With r2SCAN, we obtain for a random mixed crystal of Cu2HgSiSeS3 [Pmn21] an enthalpy of formation of -0.5 eV per atom.

With r²SCAN+rVV10, we obtain for a random alloy of WS0.222Se1.778 [P63/mmc] an enthalpy of formation of -0.6 eV per atom.

With r²SCAN+U, we obtain for NiCa2O4 [I4/mmm] an enthalpy of formation of -2.2 eV per atom.

With r2SCAN, we obtain for a configurationally random alloy of BaxCa1−xO (x = 0.108) [No. 225] an enthalpy of formation of -3.1 eV per atom.

With r²SCAN+rVV10, we obtain for MgCa4N [Cmcm] an enthalpy of formation of -0.5 eV per atom.

Calculations on a random mixed crystal of La2MgRh0.25Ti0.75O6 [P21/c] with r2SCAN yield an enthalpy of formation of -3.4 eV per atom.

Calculations on a random mixed crystal of (Ga0.625Ag0.375)2O3 [C2/m] with r2SCAN (remark: The cell didn't keep the structure that is given, since its atoms lie 0.31 Å (rms) from their sites and it was strained by 4%, so its values are those of a distorted form) yield an enthalpy of formation of -1.2 eV per atom.

Calculations on SrIr2P2 [P3221] with r2SCAN yield an enthalpy of formation of -1.0 eV per atom.

With r2SCAN, we obtain for a random alloy of YNb0.75Ta0.25O4 [C2/c] an enthalpy of formation of -3.5 eV per atom.

With r2SCAN, we obtain for AlHf2C MAX phase an enthalpy of formation of -0.8 eV per atom.

With r2SCAN, we obtain for Zr7O8N4 [P-1] an enthalpy of formation of -3.0 eV per atom.

With r²SCAN+rVV10, we obtain for a random mixed crystal of GeSeTe (Te fraction 0.375) [Pnma] (remark: The semilocal gap was 0.10 eV narrower at other k-points than at the end members' valleys, so the gap is too wide by about that) an enthalpy of formation of -0.1 eV per atom.

Calculations on Ga2Si2O7 [P21/c] with r2SCAN yield an enthalpy of formation of -2.6 eV per atom.

With r²SCAN+rVV10, we obtain for tetragonal iron(II) sulfide an enthalpy of formation of -0.5 eV per atom. In experiments on FeS (α, P-62c), the formation enthalpy is -23.9 kcal/mol, or -0.518 eV/atom (298 K).

With r2SCAN, we obtain for a random alloy of V1.25Nb0.75O5 [C2/c] an enthalpy of formation of -2.6 eV per atom.

Calculations on a random mixed crystal of Pd0.25Ni0.75Te2 [P-3m1] with r²SCAN+rVV10 yield an enthalpy of formation of -0.3 eV per atom.

With r2SCAN, we obtain for a random mixed crystal of Lu2Ru1.5Ti0.5O7 [Fd-3m] an enthalpy of formation of -2.7 eV per atom.

With r²SCAN+rVV10, we obtain for SnS (tin monosulfide) [Cmc21] an enthalpy of formation of -0.5 eV per atom. As measured, SnS (Pnma) has a formation enthalpy of -100 kJ/mol, or -0.5182 eV/atom (298 K).

Calculations on rhombohedral lanthanum ferrite [R-3c] with r²SCAN+U yield an enthalpy of formation of -2.8 eV per atom. Experiment gives LaFeO3 (Pnma) a formation enthalpy of -1374 kJ/mol (298 K).

Calculations on a random alloy of Mg0.631Sn0.369O [Fm-3m] with r2SCAN (remark: The cell didn't keep the structure that is given, since its atoms moved up to 1.9 Å from their sites and it was strained by 4%, so its values are those of a distorted form; The semilocal gap was 0.11 eV narrower at other k-points than at the end members' valleys, so the gap is too wide by about that) yield an enthalpy of formation of -2.1 eV per atom.

With r2SCAN, we obtain for a random alloy of V0.25Nb1.75O5 [C2/c] an enthalpy of formation of -2.8 eV per atom.

With r2SCAN, we obtain for a random mixed crystal of RuAlSc (Sc fraction 0.5) [Pm-3m] an enthalpy of formation of -0.6 eV per atom.

Calculations on Bi2O6Se [Ccce] with r2SCAN yield an enthalpy of formation of -1.1 eV per atom.

With r2SCAN, we obtain for MoTi4Ba5O15 [Cmmm] an enthalpy of formation of -3.3 eV per atom.